When Ca4Zr3O10 (space group I4/mmm) is calculated with SevenNet-0 (machine-learned potential), the volume is 14.6 A^3/atom.
When ScZr₂Rh₄Zn (space group R3̄m) is calculated with PET-MAD-S 1.6 (machine-learned potential), the volume is 16.2 A^3/atom.
When CaTiS₃ (space group Pm3̄m) is calculated with DFT (PBEsol), the volume is 20.5 A^3/atom.
We ran r2SCAN-L on Ir₂Si (space group Fm3̄m) and found that its volume is 15.0 A^3/atom.
When CaCoGe (space group P4/nmm) (at 3 GPa) is calculated with DFT (r2SCAN), the volume is 17.9 A^3/atom.
We ran DFT (PBEsol) on CuMo₈ (space group I4/mmm) and found that its volume is 15.0 A^3/atom.
When LuGaH₄F₂ (space group I4/mmm) is calculated with hybrid DFT (HSE06), the volume is 14.6 A^3/atom.
When Ga₂Al₂N₃P (space group Cm) is calculated with DFT (LDA), the volume is 12.7 A^3/atom.
When MgZrF₆ (space group P4/mmm) ((001) biaxial strain, ε = +2.4%) is calculated with PBE0, the volume is 17.5 A^3/atom.
We ran DFT (r2SCAN) on V₂NbIr₃ (space group P4/mmm) and found that its volume is 14.4 A^3/atom.
We ran PET-MAD-S 1.6 (machine-learned potential) on Cs₂NiTeO₆ (space group P3̄m1) (at 16 GPa) and found that its volume is 14.2 A^3/atom.
When SrNb₂O₆ (space group P3̄1m) ((0001) biaxial strain, ε = -1.6%) is calculated with DFT (r2SCAN), the volume is 14.2 A^3/atom. In the lab, unstrained SrNb2O6 (P21/c) shows a volume of 13.18 Å³/atom (diffraction).